compound, symmetry, case, method, remark, result, lab value
AlCoSi, "P21/m, monoclinic", -, r2SCAN-L, -, DOS near EF (about ±0.2 eV) 0.485 states/eV per atom, -
AgGaSe2 (silver gallium diselenide), "P-4m2, tetragonal", -, DFT (PBEsol), -, arithmetic mean of the Voigt and Reuss shear moduli 18.14 GPa; modulus of elasticity (Hill average) 49.45 GPa; elastic constant C11 88.34 GPa; elastic constant C12 34.19 GPa; elastic constant C13 53.46 GPa; elastic constant C33 85.69 GPa, -
Zr6Ti4CuAg, I4/mmm, -, MACE-MPA-0 (machine-learned potential), -, arithmetic mean of the Voigt and Reuss shear moduli 30.45 GPa; modulus of elasticity (Hill average) 83.17 GPa; highest Γ-point phonon frequency of the simulation cell 193.5 cm^-1; alloy formation enthalpy from the P4/mmm parent compounds Zr3Ti2Ag and Zr3Ti2Cu 13.47 meV per atom; VRH Poisson's ratio 0.366; polycrystalline longitudinal elastic wave velocity vl 4.760 km/s, -
Ca2Sr2Sb2S, "I4/mmm, tetragonal", -, DFT (PBEsol), doubtful, average electronic part of the relative permittivity 9.782; long-wavelength index of refraction (isotropic average) 3.128, -
RhCaSi3, "I4mm, tetragonal", -, DFT (r2SCAN), -, bulk resistivity at room temperature 34 μΩ cm, -
CrInO2, "R-3m, rhombohedral", -, HLE17, -, net magnetization 0.8 μB per atom, -
Ti3VC2Sn2, "P3m1, trigonal", -, DFT (r2SCAN), -, calculated band-gap energy 0.0 eV, -
AuTi3, "P4/mmm, tetragonal", "(001) biaxial strain, ε∥ = +2%, ε⊥ = 0", DFT (r2SCAN), without LO-TO splitting, top zone-centre optical mode 257 cm^-1, -
Co3Fe2MnSi6, "C2/m, monoclinic", -, PET-OMat-S (machine-learned potential), -, arithmetic mean of the Voigt and Reuss shear moduli 78.22 GPa; modulus of elasticity (Hill average) 209.6 GPa; highest Γ-point phonon frequency of the simulation cell 384.8 cm^-1; alloy formation enthalpy from the P4/mmm parent compounds MnCoSi2 and FeCoSi2 -6.346 meV per atom; VRH Poisson's ratio 0.340; polycrystalline longitudinal elastic wave velocity vl 6.963 km/s, -
In2C3N6, "C2/m, monoclinic", -, optB88-vdW, doubtful, mh* (harmonic average over directions) 2.725 m_e, -
full-Heusler AuBa2Sb, -, -, hybrid DFT (HSE06), -, calculated band-gap energy 1.0 eV, -
Au4Nb, "I4/m, tetragonal", -, DFT (r2SCAN), -, unit-cell parameter a 6.409 Å; unit-cell edge length c 4.237 Å; D_calc 16.81 g/cm³; ⟨dNN⟩ 2.844 Å; average distance between Au and its 12 nearest neighbours 2.913 Å, -
CuAu2SrGe, "Imm2, orthorhombic", -, BEEF-vdW, -, DOS near EF (about ±0.2 eV) 0.414 states/eV per atom, -
CaSrTe6, "P-4, tetragonal", -, AM05, -, mean atomic volume 31 Å³ per atom, -
CsCl-type RhY, -, -, DFT (PBEsol), -, mean atomic volume 19 Å³ per atom, volume = 19.77 Å³/atom (diffraction)
Ca4GeS5, "I4, tetragonal", -, hybrid DFT (HSE06), -, calculated band-gap energy 2.9 eV, -
BaMg2In2, I4/mmm, on the lattice of BaMg2Au2, DFT (r2SCAN), -, lowest optical phonon frequency at Γ (imaginary shown as negative) 90.93 cm^-1, -
VW, Fd-3m, "+1.5% biaxial strain in the (111) plane, other dimensions held", PET-OMat-S (machine-learned potential), without LO-TO splitting, top zone-centre optical mode 267 cm^-1, -
ZnPt2Rh, "Cmmm, orthorhombic", (001) in-plane biaxial strain of -3%, DFT-LDA, -, lowest optical phonon frequency at Γ (imaginary shown as negative) 71.72 cm^-1, -
CdBiS2Br, C2/m, -, AM05, -, mean atomic volume 25 Å³ per atom, "volume = 24.94 Å³/atom (293 K, diffraction)"
VTaNb, "Imma, orthorhombic", -, DFT (PBEsol), -, mean atomic volume 17 Å³ per atom, -
Hf2Zr3Cu, P4/mmm, -, PET-OMat-S (machine-learned potential), without LO-TO splitting, top zone-centre optical mode 178 cm^-1, -
Mg2GeO4 (magnesium orthogermanate), "Fddd, orthorhombic", -, HSE06+BSE, -, real part of the complex refractive index at 589 nm with excitonic effects 1.864, "Mg2GeO4 (spinel, Fd-3m): refractive index = 1.768 (at 589 nm)"
Tl3ClBr2, "Immm, orthorhombic", -, DFT (r2SCAN), -, unit-cell parameter a 4.668 Å; lattice parameter b 6.610 Å; unit-cell edge length c 13.99 Å; D_calc 6.220 g/cm³; ⟨dNN⟩ 3.264 Å, -